Simulation summary

HFeO<sub>2</sub> (#63), relaxed from Cmcm
functional: DFT (PBE)
electronic DOS in a window of about ±0.2 eV centered on the Fermi energy: 0.528 states/eV per atom
spin polarization around the Fermi energy: -46.28 %
largest on-site spin moment: 3.697 μB
expt.: HFeO2 (Pnma): ordered moment = 3.8 μB (powder, for Fe, quoted from Bocquet and Kennedy)